DFT results

When MoTi₃Zn₂ [Cmmm] is calculated with SevenNet-0 (machine-learned potential), the volume is 16 Å³ per atom.
We ran r2SCAN+rVV10 on half-Heusler GeNiTi [F-43m] and found that its volume is 15 Å³ per atom.
We ran BEEF-vdW on Al₂Co₃Nb₄Ni₃ [Pm] and found that its volume is 13 Å³ per atom.
When At₃CsK₂ [P-3m1] is calculated with DFT-r2SCAN, the volume is 53 Å³ per atom.
We ran DFT-PBEsol on V8Co3Pd9 [Cm] (remark: doubtful) and found that its volume is 13 Å³ per atom.
When Ca2Ga2O5 [Ima2] is calculated with MACE-MPA-0+D3(BJ) (machine-learned potential), the volume is 12 Å³ per atom.
We ran DFT-r2SCAN on ScGaO3 [R-3] and found that its volume is 11 Å³ per atom.
When N₂NbOY [Pmc2₁] is calculated with MACE-MPA-0 (machine-learned potential), the volume is 13 Å³ per atom.
We ran DFT-r2SCAN on AuMg₂Pd₃Zn₁₀ [Cm] and found that its volume is 15 Å³ per atom.
When Nb₂Te [P4/nmm] is calculated with rVV10, the volume is 22 Å³ per atom.
When HNSr [Cmcm] is calculated with DFT-HSE06, the volume is 15 Å³ per atom.
We ran MACE-MPA-0 (machine-learned potential) on Y2BiO2 [Fmmm] and found that its volume is 21 Å³ per atom.
We ran DFT-PBEsol on SrRuIrGa2 [I-4m2] and found that its volume is 19 Å³ per atom.
When Al₇Fe₉In₅ [P1] is calculated with DFT-PBEsol, the volume is 15 Å³ per atom.
We ran HSE06+D3 on S₂Se₆Sn₃Ti [Cm] and found that its volume is 25 Å³ per atom.
We ran DFT-PBEsol on Au₂SnSrZn [I-4m2] and found that its volume is 23 Å³ per atom.
When inverse perovskite Ba₃OPb [Pm-3m] is calculated with vdW-DF, the volume is 35 Å³ per atom. As measured, it has a volume of 32.54 Å³/atom (diffraction).
We ran DFT-PBEsol on CNbV [C2/m] and found that its volume is 12 Å³ per atom.
We ran DFT-HSE06 on scheelite-type CrO₄Sr and found that its volume is 14 Å³ per atom. As measured, CrO4Sr (P21/c) has a volume of 14.26 Å³/atom (diffraction).
When BaMg₅Pt₂ [Immm] is calculated with DFT-r2SCAN, the volume is 24 Å³ per atom.
We ran SevenNet-l3i5+D3(BJ) (machine-learned potential) on Ca₂FH₃ [Pmc2₁] and found that its volume is 12 Å³ per atom.
When PtTe₂ [C2/m] is calculated with DFT (LDA), the volume is 26 Å³ per atom. Experiment gives PtTe2 (P-3m1) a volume of 24.43 Å³/atom (diffraction).
We ran DFT-PBEsol on AgBiSr [Pnma] and found that its volume is 28 Å³ per atom. Measurements on AgBiSr (P63/mmc) find a volume of 29.10 Å³/atom (diffraction).
When MoNZr [P4/nmm] is calculated with r2SCAN+SOC, the volume is 13 Å³ per atom.
When GaTi₃Zn₂ [P4/mmm] is calculated with DFT-r2SCAN, the volume is 15 Å³ per atom.
We ran HSE06+D3 on Li₄H₁₆AsP₃C₄O₁₂ [P1] and found that its volume is 10 Å³ per atom.
We ran HSE06+D3 on Ca₂In₂S₅ [P-3m1] and found that its volume is 25 Å³ per atom.
We ran PET-OMat-S (machine-learned potential) on Co₂NiPd [P-6m2] and found that its volume is 12 Å³ per atom.
We ran DFT-PBEsol on Ge₃La₃Pd [Imm2] and found that its volume is 25 Å³ per atom.
We ran r2SCAN+D3(BJ) on BaGa2Se4 [Cccm] and found that its volume is 29 Å³ per atom.
When ordered Cd₀.₂₅Hg₀.₇₅Te [I-42m] is calculated with DFT-HSE06, the volume is 35 Å³ per atom.
We ran WC on ZrTi2N3 [C2/m] and found that its volume is 10 Å³ per atom.